Computed values

## monoclinic C₂₀H₁₈ in C2, at 4.5 GPa
r2SCAN+D3(BJ) results
remark: without LO-TO splitting
top optical phonon: 3232 cm⁻¹

## ScF3 in Pm-3m, -2% uniaxial strain along [110]
GGA-PBEsol results
remark: without LO-TO splitting
top optical phonon: 471 cm⁻¹
observed: unstrained ScF3 (Pm-3m): highest zone-centre phonon = 520 cm⁻¹ (powder, infrared absorption band)

## tetragonal ordered Ge₀.₈₇₅Si₀.₁₂₅ in P-4m2
GGA-PBEsol results
remark: without LO-TO splitting
top optical phonon: 392 cm⁻¹

## rhombohedral AlCu₂Eu in R-3m
r²SCAN results
remark: without LO-TO splitting
top optical phonon: 334 cm⁻¹

## orthorhombic CuMnWReTa₄ in Pmm2
PET-OMat-S (machine-learned potential) results
remark: without LO-TO splitting
top optical phonon: 263 cm⁻¹

## tetragonal Al₄InP₄As in I-4
MACE-MPA-0 (machine-learned potential) results
remark: without LO-TO splitting
top optical phonon: 411 cm⁻¹

## HfTi2N2 in Immm
GGA-PBEsol results
remark: without LO-TO splitting
top optical phonon: 624 cm⁻¹

## cubic AgPd₄La in F-43m
GGA-PBEsol results
remark: without LO-TO splitting
top optical phonon: 279 cm⁻¹